Computed values

- ordered GeSn₀.₅Si₀.₅C₃ (space group Cm): MS2 N(E) within ~0.4 eV of EF 0.185 states/eV per atom
- ordered In₀.₇₅Ga₀.₂₅Te₀.₂₅Se₀.₇₅ (space group R3m): r2SCAN+rVV10 calculated widest DOS gap near the Fermi level EF 0.468 eV, calculated E_LUMO − E_HOMO 0.468 eV
- GaAl2BP4 (space group Amm2), Zn substituting for Al, 1 in 8: r2SCAN substitution energy E_sub 1.4 eV
- wolframite-type TaGaO₄, point defect Pt_Ga, substitution level 1/4: HSE06 calculated widest DOS gap near the Fermi level EF 1.374 eV, calculated E_LUMO − E_HOMO 1.323 eV, net spin magnetization integrated over the cell 1 μB, largest on-site spin moment 0.579 μB; vs measured: undoped TaGaO4 (P2/c): band gap 4.61 eV (powder, diffuse reflectance)
- ordered Sr₂Zn₀.₅Cd₀.₅O₃ (space group C2/m): HSE06 calculated energy gap 2.1 eV
- antifluorite Li₂S(110) surface (space group Fm3̄m), d_slab = 16.0 Å: HSE06@PBE calculated minimum direct energy gap 4.443 eV
- Hf₂TaS₄TeSe (space group Cm): MS0 N(E) within ~0.4 eV of EF 0.450 states/eV per atom
- Hf2WTiO8 (space group Cmm2), (100) surface, 10.0 Å film: r2SCAN mean distance to the closest neighbouring atom 1.945 angstrom, separation of the film's two opposite outermost atomic planes 9.355 angstrom, minimum interatomic distance 1.770 angstrom
- KGeO₆I(112̄0) surface (space group P312), d_slab = 10.1 Å: LDA IP 6.8 eV
- Mn₂GeBr₆ (space group C2/m), 2D sheet, thickness of 2 layers: rVV10 cleavage energy Ecl 0.3 J m⁻²
- ordered Sn₀.₂₅Ge₀.₇₅S₀.₂₅Se₀.₇₅ (space group Pm): SevenNet-l3i5 (machine-learned potential) mean atomic volume 25 Å3/atom
- Zn₅Cu₄Pd, (110) slab, thickness of about 8 Å, with substitution of the outermost Zn by Mg: WC work function 3.7 eV
- NiY₂Si₂, (001) slab, around 9 Å in thickness, indices relative to the ordered structure's axes, outermost Y exchanged for Lu: r2SCAN work function 3.4 eV
- ZnSrOTe(112̄0) surface (space group P6₃mc), d_slab = 8.3 Å: r2SCAN electron affinity (EA) 2.0 eV
- D019 Ti3In (space group P63/mmc), Sc substituting for Ti, 1 in 18: HSE06 (remark: doubtful: it includes the strain energy of another functional's geometry) substitution energy E_sub 0.2 eV
- Al₄Pt₃MnY₂ (space group P4̄m2), neutral point defect V_Pt (5-fold site), simulation box of 30 atoms: HSE06 N(E) within ~0.4 eV of EF 0.467 states/eV per atom, spin polarization around the Fermi energy -2.66 %, net spin magnetization integrated over the cell 10.94 μB, largest on-site spin moment 4.139 μB